DFT results

r²SCAN gives monoclinic BaSiP2O8 (space group C2/m) (at 1.5 GPa) an ε(0) of 7.7. r²SCAN predicts that InNbO4 (space group P2/c) has a cell volume per atom of 12.1 A^3/atom. In experiments on InNbO4 (P2/c), the volume is 11.96 Å³/atom (diffraction). PET-OMAD-S (machine-learned potential) predicts that rock-salt SnSe (space group Fm-3m) (+2.4% uniaxial strain along [110], other dimensions held) has a strain energy of 3.768 meV/atom and an axial stress under uniaxial loading (tensile positive) of 1.825 GPa. HSE gives NiRuAl2 (space group I-4m2) a frequency of the lowest Γ-point optical mode (negative values denote imaginary frequencies) of 108.0 cm^-1. GGA-PBEsol gives Y4HfZrZn6 (space group C2/m) (remark: without LO-TO splitting) a highest Γ-point phonon frequency of 187 cm^-1. revPBE0 predicts that monoclinic PbSn4SeTe4 (space group Cm) has a theoretical electronic band gap of 1.15 eV. LDA gives trigonal V3Nb2HfN6 (space group P312) a cell volume per atom of 9.7 A^3/atom. M08-SO gives Ga3AlAs2Sb2 (space group P3m1) a theoretical electronic band gap of 1.70 eV. GGA-PBEsol gives hexagonal CuNiSr2P2 (space group P-6m2) (remark: doubtful) a c-axis resistivity due to electron-phonon scattering at 300 K of 1045 uOhm cm. r²SCAN gives Cu2Ga2Ge (space group P-3m1) (on the lattice of Rh2Ga2Ge) an average nearest-neighbor distance of 2.506 Å and an average nearest-neighbor distance at the 11-coordinate Cu site of 2.676 Å. r²SCAN predicts that trigonal Ca2BaP2 (space group P-3m1) (+3% uniaxial strain along [11-20]) has a cell volume per atom of 31.2 A^3/atom. rev-vdW-DF2 predicts that tetragonal Ag5ScSi (space group P4/mmm) (on the lattice of ScPt5Si) has a density of states within about 0.2 eV of the Fermi energy of 0.562 states/eV per atom. GGA-PBEsol predicts that tetragonal TaTi2LuO8 (space group I-4m2) has a bulk modulus B_0 of 201 GPa. HISS gives monoclinic Mg4STe2Se (space group Pm) a cell volume per atom of 28.7 A^3/atom. PET-OMat-S (machine-learned potential) gives tetragonal PtIrW2 (space group I4/mmm) a bulk modulus B_0 of 300 GPa. GGA-PBEsol gives Y2AsN (space group P4/mmm) (at 2.5 GPa) a cell volume per atom of 18.9 A^3/atom.